Computed values

Calculations on BiNbO4 [#88] with r²SCAN+rVV10 yield a volume of 13.2 Å³ per atom. In the lab, BiNbO4 (P-1) shows a volume of 13.55 Å³/atom (diffraction).
With MS1, we obtain for Nb2Tl [#139] a heat of formation of 0.13 eV/atom.
With CAM-B3LYP, we obtain for La2ScInO6 [R-3] (on the lattice of La2AlInO6) a calculated E_g (direct) of 9.750 eV.
With GGA-PBEsol, we obtain for YCu3B2 [#191] a N(E) within ~0.2 eV of E_F of 0.548 states/eV per atom, a G_VRH of 79.10 GPa, an E_Hill of 204.8 GPa, an elastic constant C11 of 268.1 GPa, an elastic constant C12 of 91.91 GPa and an elastic constant C13 of 141.8 GPa.
Calculations on ordered Nb0.5Ta0.5B [#26] with PET-OMat-S (machine-learned potential) yield a heat of formation of -0.79 eV/atom.
Calculations on Lu2Ti2O7 [#12] (uniaxial strain ∥ [001]: -3%) with HSE06 yield a min. optical phonon freq. at Γ (imag. as negative) of 103.3 cm⁻¹.
Calculations on MgCd4Te2Se3 [#1] with r²SCAN (remark: doubtful: it includes the strain energy of another functional's geometry) yield a heat of formation of -0.79 eV/atom.
With PET-OMat-S (machine-learned potential), we obtain for Ti3Cu4 [I4/mmm] (+2% biaxial strain in the (001) plane, other dimensions held) (remark: without LO-TO splitting) a highest phonon wavenumber at q = 0 (without LO–TO splitting) of 298 cm⁻¹.
With r²SCAN+rVV10, we obtain for CuPt [#123] a N(E) within ~0.2 eV of E_F of 0.932 states/eV per atom and an average Fermi velocity of 4.000 10⁵ m/s.
Calculations on RbAcSeTe [#160] with PET-OMat-S (machine-learned potential) yield a heat of formation of -1.64 eV/atom.
Calculations on HP-Bi2O3 [#159] with r²SCAN yield a lattice constant a of 7.802 angstrom, a lattice constant c of 6.085 angstrom, a D_calc of 9.648 g cm⁻³, an average nearest-neighbor distance ⟨d_NN⟩ of 2.122 angstrom, a distance from bismuth to the closest atom in its first coordination shell of 2.117 angstrom and a longest Bi bond length in the first coordination shell of 2.412 angstrom. When Bi2O3 (P21/c) is measured, the density is 9.33 g/cm³ (296.45 K).
Calculations on Zr2CuSn [P4/mmm] with SevenNet-l3i5 (machine-learned potential) yield a G_VRH of 34.50 GPa, an E_Hill of 93.32 GPa, an elastic constant C11 of 141.8 GPa, an elastic constant C12 of 72.55 GPa, an elastic constant C13 of 97.38 GPa and an elastic constant C33 of 133.4 GPa.
Calculations on Au3InSb2 [#139] with vdW-DF3-opt2 yield a N(E) within ~0.2 eV of E_F of 0.420 states/eV per atom.
With HISS+SOC, we obtain for Rb3AgO2 [#72] a calculated VBM–CBM gap of 3.48 eV.
Calculations on NiO [#225] with TASK (remark: not the ground state) yield a largest single-site spin moment (m_max) of 1.694 μB. In experiments on NiO (Fm-3m), the ordered moment is 1.81 μB (for Ni, neutron diffraction).
Calculations on Hf2ScN [P63/mmc] with GGA-PBEsol yield a heat of formation of -0.93 eV/atom.